[r2SCAN0] Hf2Au (I4/mmm): heat of formation = -0.48 eV per atom
[r2SCAN meta-GGA] C16 Zr2Ni (I4/mcm): atomic volume = 18.3 Å3/atom [experiment: volume 18.32 Å³/atom (diffraction)]
[GGA-PBEsol] 1T-S2Ti (P-3m1, no. 164): heat of formation = -1.35 eV per atom [experiment: formation enthalpy -407.1 kJ/mol (hexagonal, 298 K)]
[GGA-PBEsol] BiISe (Pnma, no. 62): calculated direct band gap = 1.43 eV [experiment: BiISe (Pnma): smallest direct gap 1.39 eV (film, room-temperature photoluminescence peak)]
[SCAN] Ba2SmInTe5 (Cmc21): heat of formation = -1.49 eV per atom
[r2SCANh] chalcopyrite AgGaSe2 (I-42d), on the r2SCAN structure: calculated bandgap = 1.41 eV [experiment: band gap 1.76 eV (single crystal, 295 K, optical absorption edge)]
[optB86b-vdW] chalcopyrite ZnGeP2 (I-42d): elastic stiffness constant C33 = 122 GPa, elastic stiffness constant C44 = 63.9 GPa, elastic stiffness constant C66 = 63.1 GPa
[HSE06 hybrid DFT] B6Ca10Ge16O51 (Pba2, no. 32): atomic volume = 11.4 Å3/atom
[SCAN] HfMo2 (Fd-3m, no. 227): atomic volume = 17.6 Å3/atom [experiment: volume 18.13 Å³/atom (diffraction)]
[PBE+U] GeMnO3 (Pbca, no. 61): longitudinal sound speed = 5.47 km s⁻¹, transverse acoustic velocity = 2.96 km s⁻¹, Debye temperature = 419 K [experiment: Debye temperature 230 K (orthopyroxene (enstatite type), calorimetric, from heat capacity between 15.6 and 29 K); GeMnO3 (ilmenite structure, R-3): longitudinal speed of sound 6.96 km/s (polycrystal), transverse speed of sound 3.61 km/s (polycrystal)]
[vdW-DF-cx] cubic Laves phase Cr2Nb: atomic volume = 13.6 Å3/atom [experiment: volume 14.13 Å³/atom (diffraction)]
[BLYP] Ba9SrTi10O30 (P4) (remark: it relaxed far from the starting structure): a = 8.827 Å, lattice parameter c = 9.256 Å